DFT-HSE06 gives a neutral O vacancy (VO) (next to 2 Zr) in Ba₂ZrTiO₆ (P4mm) (40-atom cell) (remark: doubtful) a calculated largest energy gap near the Fermi level of 2.794 eV, a net spin magnetic moment per cell of 0.492 Bohr magnetons and a maximum atom-resolved spin moment of 0.029 Bohr magnetons. In experiments on undoped Ba2ZrTiO6 (alloy, Pm-3m), the band gap is 3.3 eV (diffuse reflectance).
DFT-PBE predicts that a substitutional Ta impurity at the Ti site (TaTi) in SrPbTi₂O₆ (P4mm) (12.5% Ta) has a calculated largest energy gap near the Fermi level of 1.838 eV and a calculated energy of the lowest unoccupied state relative to the highest occupied state of 0.000 eV. When Pb0.5Sr0.5TiO3 (alloy) is measured, the optical gap is 3.55 eV (film).